Simulation summary

CsH<sub>2</sub>PO<sub>4</sub> (P2<sub>1</sub>, #4) by DFT-PBE → E<sub>f</sub> -1.83 eV per atom; vs experimental value: CsH2PO4 (P21/m): formation enthalpy = -374 kcal/mol (298 K)
Cu<sub>3</sub>GeO<sub>5</sub> (P-1, #2) by DFT-r2SCAN → E<sub>f</sub> -0.98 eV per atom
MgBaF<sub>4</sub> (P-62m, #189) by DFT-r2SCAN → magnetization M 0.00 μB/atom
TaW2Mo3P2 (I222) by DFT-r2SCAN → E<sub>f</sub> -0.36 eV per atom
MoGaO<sub>3</sub> (R-3, #148), transition: Néel by r2SCAN linear response, Monte Carlo → linear-response Néel temperature T<sub>N</sub> 768 K
SrCaFe2O5 (C2) by r2SCAN+U → V/N 13.0 Å³/atom
RuK<sub>2</sub>SbO<sub>6</sub> (R3, #146) by DFT-r2SCAN → density ρ 4.39 g/cm^3, signed distance to the hull of all other phases (positive above) 32 meV/atom, crystal binding energy relative to isolated atoms 4.31 eV per atom
(010)-oriented GeNCl surface (Pca2<sub>1</sub>, #29) by r2SCAN+D4 → γ<sub>surf</sub> 0.08 J/m2
HfTiMo (Cmcm) by DFT-PBE → E<sub>f</sub> -0.09 eV per atom
AlLaBaO<sub>4</sub> (I4mm, #107) by DFT-r2SCAN → E<sub>f</sub> -3.35 eV per atom
Ir<sub>2</sub>CaSi<sub>2</sub> (I4/mmm, #139) by DFT-PBE → density ρ 9.43 g/cm^3, signed distance to the hull of all other phases (positive above) -109 meV/atom, crystal binding energy relative to isolated atoms 6.07 eV per atom, density of states at the Fermi level 0.28 per eV per atom
KDy2NiO5 (Immm) by r2SCAN+U → E<sub>f</sub> -2.77 eV per atom
VNBr<sub>2</sub> (Cmc2<sub>1</sub>, #36), ISPIN = 1 by r2SCAN+rVV10 → theoretical smallest direct band-gap energy E<sub>g</sub>,dir 1.73 eV
PdNa<sub>2</sub>F<sub>4</sub> (P4/mmm, #123) by r2SCAN+rVV10 → density ρ 4.03 g/cm^3, signed distance to the hull of all other phases (positive above) 74 meV/atom, crystal binding energy relative to isolated atoms 3.74 eV per atom
Bi<sub>2</sub>SrO<sub>6</sub> (P-31m, #162) by DFT-r2SCAN → V/N 16.0 Å³/atom; vs experimental value: volume = 15.77 Å³/atom (diffraction)
TaO<sub>2</sub>Cl (Cmcm, #63) by DD-r2SCANH with spin-orbit coupling → E<sub>g</sub>^dir − E<sub>g</sub> (DD-r2SCANH) 0.16 eV